With revTPSS, we obtain for D023 HfAl₃ (space group I4/mmm, tetragonal) a formation energy of -0.42 eV/atom. In experiments on it, the formation enthalpy is -148 kJ/mol (give or take 0.021, at 300 K, by direct drop calorimetry).
With SCAN, we obtain for alpha-WB (space group I41/amd) a volume of 10.2 Å³/atom. As measured, it has a volume of 10.27 Å³/atom (diffraction).
Calculations on Ta₄AlC₃ MAX phase with revPBE+D3 yield a volume of 12.5 Å³/atom. Experiment gives it a volume of 12.64 Å³/atom (293 K, diffraction).
Calculations on RbFeMo₂O₈ (space group P3̄m1, trigonal) with rVV10 (remark: in its own antiferromagnetic order) yield a net magnetic moment of 0.00 μB/atom.
Calculations on BaSO₄ (space group Pnma, orthorhombic) with HSEsol yield an elastic constant C33 of 113 GPa, an elastic constant C44 of 3.7 GPa and an elastic constant C66 of 23.1 GPa.
Calculations on tetragonal WSi2 (space group I4/mmm) with HSE06+D3 yield a bulk modulus of 265 GPa. In experiments on it, the bulk modulus is 222 GPa.
Calculations on Rh₂TiSn (space group I4/mmm, tetragonal) with rVV10 yield a formation energy of -0.67 eV/atom.
With vdW-DF3-opt2, we obtain for orthorhombic ZnSb (space group Pbca, orthorhombic) an elastic constant C33 of 90.9 GPa, an elastic constant C44 of 19.2 GPa and an elastic constant C66 of 31.5 GPa.
Calculations on CoS2 (space group Pa-3) with DFT (r2SCAN) yield a volume of 14.1 Å³/atom. In experiments on CoS2 (Pa-3), the volume is 14.16 Å³/atom (295 K, diffraction).
Calculations on Mo2C (space group Pbcn) with HSEsol yield a volume of 12.0 Å³/atom.
With DFT (r2SCAN), we obtain for pyrite-type RuS2 (space group Pa-3) a formation energy of -0.71 eV/atom. Measurements on RuS2 (Pa-3) find a formation enthalpy of -206 kJ/mol.
Calculations on cotunnite-type SrH2 (space group Pnma) with DFT (PBE) yield a lattice constant a of 6.362 Å, a lattice constant b of 3.857 Å and a lattice constant c of 7.300 Å. Experimentally, it has a = 6.361, b = 3.857, c = 7.303 Å (293 K, diffraction, on the paper's own axes).
With r²SCAN0, we obtain for monoclinic NdPO₄ a lattice constant a of 6.387 Å, a lattice constant b of 6.952 Å, a lattice constant c of 8.114 Å and a cell angle β of 126.23 degrees. In experiments on it, b = 6.956 Å (powder X-ray diffraction, on the paper's own axes).
With HISS, we obtain for Ba₃ThSe₇ (space group Imm2, orthorhombic) (r2SCAN+rVV10 optimized structure) a computed least direct gap of 2.13 eV.
With PBE0, we obtain for AgAuTe4 (space group P2/c) a formation energy of -0.11 eV/atom.
Calculations on Pb5(PO4)3Cl (space group P63/m) with PBE+D3 yield a volume of 15.3 Å³/atom. In experiments on it, the volume is 15.14 Å³/atom (diffraction).